## tetragonal barium metatantalate in P4/mmm, #123
GGA-PBEsol results
calculated electronic band gap: 2.2 eV
lab value: BaTa2O6 (orthorhombic): band gap = 4.1 eV

## rhombohedral Ba$_3$Sc$_4$O$_9$ in R$\bar{3}$, #148
HSE06 results
calculated electronic band gap: 5.1 eV

## Ga3AlP2Bi2 in Amm2
TASK results
remark: doubtful: the gap is so narrow that the bands may be inverted
m$_e$*: 0.03 m0

## cubic IrNi in Pm$\bar{3}$m, #221
LDA results
density of states within about 0.2 eV of the Fermi energy: 1.145 states/eV per atom
mean Fermi velocity ⟨v$_F$⟩: 4.106 10⁵ m/s

## Cs2AlF5 in P4/mmm
SCAN results
calculated electronic band gap: 6.5 eV

## triclinic trizinc divanadate in P$\bar{1}$, #2
r²SCAN results
softest optical mode frequency at q = 0 (negative if unstable): 61.71 cm^-1

## SrCaPtCu in F-43m
HISS+SOC results
cell volume per atom: 24 Å³ per atom

## Al5P4Sb in I-4
SCAN results
calculated electronic band gap: 1.7 eV

## rhombohedral Ta$_2$Ni$_3$Ir in R$\bar{3}$m, #166, with the lattice vectors of Ta$_2$CoNi$_3$
GGA-PBEsol results
softest optical mode frequency at q = 0 (negative if unstable): -54.26 cm^-1

## orthorhombic RbLiBr$_2$ in Immm, #71, -0.75% axial strain in the [100] direction
r²SCAN results
remark: without LO-TO splitting
highest-frequency Γ mode without LO–TO splitting: 373 cm^-1

## rhombohedral Ga$_4$As$_3$Sb in R3m, #160
r²SCAN results
softest optical mode frequency at q = 0 (negative if unstable): 44.23 cm^-1

## γ-copper monobromide
HSEsol results
cell volume per atom: 22 Å³ per atom
lab value: volume = 23.03 Å³/atom (diffraction)

## trigonal GeAs$_4$STe$_6$ in P$\bar{3}$m1, #164
rVV10 results
remark: without LO-TO splitting
highest-frequency Γ mode without LO–TO splitting: 211 cm^-1

## CsCu2VS4 in Ama2
PET-OMAD-S+D3(BJ) (machine-learned potential) results
heat of formation: -0.9 eV per atom

## Ga2InB2P5 in Cm
r²SCAN results
hole eff. mass (directional harmonic avg.): 0.388 m0
VRH shear modulus G: 70.11 GPa
Young's modulus (Voigt–Reuss–Hill average): 170.6 GPa
Hill-averaged Poisson ratio: 0.217
calculated Vickers hardness (empirical relation): 10.59 GPa

## BeZn2SeTeS in Cm
HSE06 results
calculated electronic band gap: 2.4 eV

## tetragonal BaMgAsBr in P4/nmm, #129, +2% equibiaxial strain in (110)
vdW-DF3-opt1 results
strain energy per atom: 4.756 meV atom⁻¹
mean in-plane stress (negative in compression): 1.367 GPa

## LaYO3 in P-6m2
HSE06 results
heat of formation: -3.4 eV per atom

## In4GaAs4P in Imm2
HSE06 results
m$_e$*: 0.04 m0

## rhombohedral Bi$_2$AsS in R$\bar{3}$m, #166
GGA-PBEsol results
elastic stiffness constant C$_{44}$: 32.21 GPa

## tetragonal Ti$_4$C$_3$ in I4/mmm, #139
GGA-PBEsol results
cell volume per atom: 11 Å³ per atom

## trigonal GaAlAs$_2$ in P3m1, #156, under biaxial strain of +1.5% in the (0001) plane, other dimensions fixed
r²SCAN0 results
calculated electronic band gap: 2.2 eV

## monoclinic BiSbTe$_3$ in P2/m, #10, P = 1.5 GPa
r²SCAN+D4 results
cell volume per atom: 33 Å³ per atom

## tetragonal Al$_7$NP$_6$ in I$\bar{4}$m2, #119, with the lattice vectors of Ga$_7$NP$_6$
PET-OMAD-S (machine-learned potential) results
softest optical mode frequency at q = 0 (negative if unstable): 75.14 cm^-1